{"formula": "LaOBiTe2", "sg": "P4/nmm", "xc": "LDA", "electron effective mass m* [m0]": 0.21}
{"formula": "3C-SiC", "sg": "F-43m", "case": "+1% biaxial strain in the (001) plane, other dimensions held", "xc": "HSE06@PBE", "calculated electronic band gap [eV]": 2.17, "lab value": "unstrained SiC (β, sphalerite, F-43m): band gap 2.3 eV (298 K)"}
{"formula": "Ta2W3N5", "sg": "Cm", "case": "(010) biaxial strain, ε = +1.5%", "xc": "r2SCAN", "maximum first-shell Ta–neighbour separation r_max [Å]": 2.253, "ε_⊥ (normal to the (010) plane) [%]": -0.895}
{"formula": "Si", "sg": "Ia-3", "xc": "PET-OMat-S (machine-learned potential)", "atomic volume [Å3/atom]": 18.4, "lab value": "volume 18.26 Å³/atom (diffraction)"}
{"formula": "Pd5NiGe3", "sg": "Amm2", "xc": "BLYP", "calculated electronic band gap [eV]": 0.00}
{"formula": "Zn2Ga3AlO8", "sg": "R-3m", "case": "+1.5% biaxial strain in the (0001) plane", "xc": "PBEsol", "atomic volume [Å3/atom]": 10.4}
{"formula": "Ga4TeSe3", "sg": "P3m1", "case": "+0.5% strain applied along the [0001] axis", "xc": "GW (G₀W₀@PBE)", "calculated electronic band gap [eV]": 1.20}
{"formula": "BaSrRu2O6", "sg": "Fm-3m", "case": "(111) biaxial strain, ε = -0.5%", "xc": "PBEsol", "D(E) averaged from about 0.2 eV below to about 0.2 eV above E_F [states/eV per atom]": 0.540, "spin polarization near the Fermi level [%]": 7.57, "highest spin magnetic moment among all atomic sites [Bohr magnetons]": 0.812, "energy difference ΔE with respect to the unstrained lattice [meV atom⁻¹]": 0.755, "average of the two in-plane principal stresses (tension taken as positive) [GPa]": -1.555}